{"formula": "rhombohedral Ca2Ag12Ga5", "sg": "R-3m", "xc": "DFT (r2SCAN)", "density [g/cm³]": 7.99, "energy above competing phases [meV/atom]": 67, "cohesive energy [eV/atom]": 2.92, "states at Fermi level [per eV per atom]": 0.25}
{"formula": "double perovskite Sr2CaMoO6", "xc": "DFT (r2SCAN)", "depth of the self-trapped electron's level [eV]": 1.23, "electron self-trapping energy [eV]": 0.35, "self-trapping energy of an electron on a metal or metalloid [eV]": 0.35}
{"formula": "orthorhombic ErIrGa", "sg": "Pnma", "xc": "DFT (r2SCAN)", "volume [Å³/atom]": 18.4}
{"formula": "Ca5FeSi6O18", "sg": "P-1", "xc": "DFT (r2SCAN)", "volume [Å³/atom]": 12.8}
{"formula": "tetragonal Tb2Pt2Pb", "sg": "P4/mbm", "xc": "DFT (r2SCAN)", "remark": "4f levels left out", "theoretical band gap [eV]": 0.00}
{"formula": "rhombohedral CeTh3O8(10-17) surface", "sg": "R-3m", "xc": "DFT (r2SCAN)", "surface energy [J/m2]": 1.09}
{"formula": "cubic Hf8BC7", "sg": "Fm-3m", "xc": "DFT (r2SCAN)", "volume [Å³/atom]": 12.7}
{"formula": "cubic ordered Mg0.25Cd0.75Te", "sg": "P-43m", "case": "Bi_Te", "xc": "r²SCAN+rVV10, against HSE06's band edges", "defect's acceptor level, above the valence-band top [eV]": 0.89, "defect's deepest level, from the nearer band edge [eV]": 0.89, "peak of the defect's emission [eV]": 0.80, "defect's classical barrier to capture [eV]": 0.54}
{"formula": "cubic FeCo3", "sg": "Pm-3m", "case": "dilute Sb impurity", "xc": "DFT (r2SCAN)", "heat of solution of Sb [eV]": 0.87, "heat of solution of Sb at saturation [eV]": 1.06, "change of volume by one atom of Sb [Å³]": 7.6}
{"formula": "monoclinic BeGeAsP", "sg": "Cc", "case": "Ir_Ge", "xc": "r²SCAN, against HSE06's band edges", "defect's donor level, below the conduction-band bottom [eV]": 0.80, "defect's acceptor level, above the valence-band top [eV]": 1.06, "defect's deepest level, from the nearer band edge [eV]": 0.58}
{"formula": "rhombohedral Ge5Te6", "sg": "R-3m", "xc": "DFT (r2SCAN)", "theoretical band gap [eV]": 0.00}
{"formula": "Hf2Si", "sg": "I4/mcm", "xc": "DFT-LDA", "volume [Å³/atom]": 17.7}
{"formula": "orthorhombic Mn5Ge", "sg": "Cmmm", "xc": "DFT (r2SCAN)", "bulk modulus [GPa]": 72}
{"formula": "sulvanite-type copper vanadium selenide", "xc": "DFT (r2SCAN)", "volume [Å³/atom]": 21.7}
{"formula": "CaV4O8", "sg": "Cm", "xc": "r²SCAN+U", "formation energy [eV/atom]": -2.60}
{"formula": "NiO", "sg": "Fm-3m", "case": "(100) surface, sites: 2", "xc": "RPA, on RPBE's structures", "adsorption energy of OH in the RPA [eV]": -0.20}
{"formula": "monoclinic Ga4TiO8", "sg": "C2/m", "case": "Be_i", "xc": "r²SCAN, against HSE06's band edges", "defect's deepest level, from the nearer band edge [eV]": 0.70}
{"formula": "monoclinic CsNb3O8", "sg": "P2_1/m", "xc": "DFT (r2SCAN)", "electronic permittivity by r2SCAN": 3.48}
{"formula": "Dy4Ni3Ge", "sg": "Pmm2", "xc": "r²SCAN+rVV10", "shear modulus [GPa]": 24, "Young's modulus [GPa]": 66}
{"formula": "rhombohedral chromium silicon tritelluride (CrSiTe3)", "sg": "R-3", "xc": "r²SCAN+rVV10", "barrier to sliding [meV/Å²]": 1.59, "barrier to sliding, at the harder gap if there are two [meV/Å²]": 1.59}
{"formula": "rhombohedral Y3N2", "sg": "R-3m", "xc": "r²SCAN+D4", "largest atomic moment [μB]": 0.08, "magnetisation [T]": 0.00, "size of the spin polarisation at Fermi level [%]": 0.00}
{"formula": "monoclinic AuSn11O24", "sg": "P2/m", "xc": "DFT (r2SCAN)", "magnetic moment [μB/atom]": 0.00}
{"formula": "rhombohedral ordered PbTe0.5Se0.5", "sg": "R-3m", "xc": "r²SCAN+rVV10", "theoretical band gap [eV]": 0.80, "expt.": "PbTe0.5Se0.5 (alloy, Fm-3m): band gap = 0.3 eV (300 K, optical gap)"}
{"formula": "tetragonal Mg2HgCdSe4", "sg": "I-4", "xc": "r²SCAN+rVV10", "bulk modulus [GPa]": 52}